Calculated properties

[HSE06] trigonal ordered Ge0.5Si0.5As [P3m1, trigonal]: calculated Eg (direct) = 1.41 eV
[HSE06] Pt2SnSiSe2 [P21]: calculated Eg (direct) = 1.37 eV
[HSE06] Sr2BiCoTi2O9 [P3c1]: calculated Eg (direct) = 4.00 eV, calculated energy gap including spin-orbit interaction = 3.82 eV
[r²SCAN] α-Ge3N4: calculated Eg (direct) = 2.82 eV
[HSE06] monoclinic As2PbTe4 [C2/c, monoclinic]: calculated Eg (direct) = 1.14 eV
[HSE06] orthorhombic O2Se [P212121, orthorhombic]: calculated Eg (direct) = 4.82 eV, calculated energy gap including spin-orbit interaction = 4.74 eV
[HSE06] orthorhombic ordered Mg0.75Zn2.25As2 [I212121, orthorhombic]: calculated Eg (direct) = 1.31 eV
[HSE06] CaSn(CO3)2 [P1]: calculated Eg (direct) = 5.09 eV, theoretical density = 3.57 g cm⁻³
[r²SCAN] trigonal Ge3O8Pb [P-3m1, trigonal]: calculated Eg (direct) = 1.66 eV
[HSE06] orthorhombic O4RuTi [Cmmm, orthorhombic]: calculated Eg (direct) = 1.80 eV
[r2SCAN+U] monoclinic Al2BiLaMo2O12 [Pc, monoclinic]: calculated Eg (direct) = 2.50 eV
[r²SCAN] CsK3ZnO3 [Cc]: calculated Eg (direct) = 1.99 eV
[HSE06] wurtzite AsGa: calculated Eg (direct) = 1.35 eV [expt.: AsGa (ZnS type, F-43m): band gap 1.35 eV (298 K)]
[HSE06] tetragonal As2Cu3Li3S8 [P-4, tetragonal]: calculated Eg (direct) = 1.84 eV
[r2SCAN+rVV10] orthorhombic CdO3Pd [Cmcm, orthorhombic]: calculated Eg (direct) = 1.05 eV
[r²SCAN] trigonal PSi [P-3m1, trigonal]: calculated Eg (direct) = 2.35 eV [expt.: PSi (Cmc21): band gap 1.71 eV]